First-principles data

According to MACE-MPA-0 (machine-learned potential), Sc5Ti3N8 [R-3m] has a polycrystalline shear modulus in the Voigt-Reuss-Hill approximation of 165.6 GPa, a polycrystalline Young's modulus (Hill) of 399.1 GPa, an elastic constant C11 of 447.9 GPa, an elastic constant C12 of 113.1 GPa, an elastic constant C13 of 113.1 GPa and an elastic constant C33 of 454.8 GPa.
According to r2SCAN, a neutral missing Zn atom (site 1 of 3) in SrMg2Zn9 [C2/m] (36-atom cell) has an average outward movement of the atoms coordinating the defect site of -0.089 Å and a maximum host-atom displacement Δr_max of 0.090 Å.
At the LDA+U+SOC level, the (0001) surface of neptunium(III) chloride (NpCl3) [P63/m] (4.2 Å film) shows a maximum site-projected spin moment of 3.617 μ_B and a maximum absolute local orbital moment of 5.442 μ_B.
According to BEEF-vdW, the (010) surface of MgZn3SeTe3 [Cm] (4.3 Å film) has a conduction band minimum below the vacuum level of 3.37 eV.
According to PET-OMat-S (machine-learned potential), Na2TlPS4 [I-42m] (remark: doubtful: the cell is unstable against strain in DFT) has a compression modulus of 24 GPa.
According to BEEF-vdW, Ge substituting for Si (site 3 of 7) in MoSi7C8 [P3m1] (4.76% Ge) (remark: doubtful: the cells may differ in a second way, such as a distortion that only some of them made, so their differences needn't come from the stated change) has a density of electronic states g(E) within roughly 0.4 eV on either side of the Fermi level of 0.125 states/eV per atom.
According to SG4, MgAu4Zn2Al [R-3m] (remark: doubtful: it includes the strain energy of another functional's geometry) has an E_form of -0.36 eV/atom.
According to PBEsol, Si substituting for Al (2-fold site) in RuAl5 [I4/mcm] (10% Si) has a density of electronic states g(E) within roughly 0.4 eV on either side of the Fermi level of 0.389 states/eV per atom.
According to optB88-vdW, Zr substituting for Ca in calcium wolframate (CaWO4) [C2/c] (1 in 4) (remark: doubtful: it includes the strain energy of another functional's geometry) has a substitution energy of 1.81 eV.
At the r2SCAN level, a neutral Ag vacancy in Sc4AgGa2Al [R-3m] (32-atom cell) shows a density of electronic states g(E) within roughly 0.4 eV on either side of the Fermi level of 0.673 states/eV per atom.
At the WC level, Ga2Al2P3Sb [C2] shows a computed largest Eg near the Fermi energy of 1.013 eV and a computed occupied-unoccupied gap of 1.013 eV.
At the r2SCAN level, the (101) surface of Hf4NbZn5 [P4/mmm] (6.5 Å film) shows an average nearest-neighbor distance of 2.788 Å, a film thickness t from the outermost nuclear positions of 6.393 Å and a closest atom–atom distance of 2.746 Å.
According to rev-vdW-DF2, a sheet of zirconium(IV) selenide (ZrSe2) [P-6m2] (1 layer) has a conduction band minimum below the vacuum level of 5.71 eV. Experimentally, ZrSe2 (P-3m1) has an electron affinity of 5.02 eV ((001) face, photoemission threshold minus known band gap).
According to HSE06, Ti2TaMoC3 [P-1] has a density of electronic states g(E) within roughly 0.4 eV on either side of the Fermi level of 0.324 states/eV per atom and a mixing energy relative to Ti2Ta2C3 and Ti2Mo2C3 in the C2/m structure of 10.01 meV atom⁻¹.
At the TASK level, the (100) surface of Mg2AgGaS4 [I-42m] (11.4 Å film) shows a computed min. direct gap of 2.979 eV.
According to r2SCAN, the (100) surface of MgTaRh2 [I4/mmm] (8.4 Å film) has a WF of 4.43 eV.
According to r2SCAN, Cl substituting for C in Ti2W4CN5 [P3m1] (1 in 4) (remark: doubtful: the cell may not be fully relaxed) has a substitution energy of 2.06 eV.
At the r2SCAN level, MgAu6Ag [P-6m2] shows a lattice parameter a of 5.804 Å and a c lattice constant of 4.776 Å.
At the r2SCAN level, neutral Cu on the Al site (next to 5 Cu and 1 Ru) in RuCu4Al5 [Cm] (30-atom cell) shows an average outward movement of the atoms coordinating the defect site of 0.008 Å and a maximum host-atom displacement Δr_max of 0.127 Å.
At the HSE06 level, La2GaAl2Si3 [Pm] (remark: doubtful) shows a mixing energy relative to La2GaAl5 and La2GaSi5 in the Amm2 structure of -24.43 meV atom⁻¹.
According to PBEsol, HfNiSi3 [Cmmm] has a density of electronic states g(E) within roughly 0.2 eV on either side of the Fermi level of 0.203 states/eV per atom, a polycrystalline shear modulus in the Voigt-Reuss-Hill approximation of 95.54 GPa, a polycrystalline Young's modulus (Hill) of 239.5 GPa, a Poisson's ratio (Hill) of 0.254, a longitudinal sound velocity vl (polycrystalline) of 6.282 km s⁻¹ and a polycrystalline transverse sound velocity of 3.610 km s⁻¹.
At the HSE06 level, a (001) film of RuInO4 (about 8 Å thick (on the ordered crystal's own axes)) (remark: not the ground state; doubtful) shows a computed Eg of 1.61 eV.
According to SevenNet-0 (machine-learned potential), LaTlSSe [R3m] has a polycrystalline shear modulus in the Voigt-Reuss-Hill approximation of 14.95 GPa, a polycrystalline Young's modulus (Hill) of 39.26 GPa, an elastic constant C11 of 63.36 GPa, an elastic constant C12 of 27.29 GPa, an elastic constant C13 of 23.59 GPa and an elastic constant C33 of 44.80 GPa.
According to r2SCAN, neutral Mg on the Sn site (site 1 of 2) in Mg5AgSn4 [P4/mmm] (40-atom cell) has an average outward movement of the atoms coordinating the defect site of 0.029 Å and a maximum host-atom displacement Δr_max of 0.050 Å.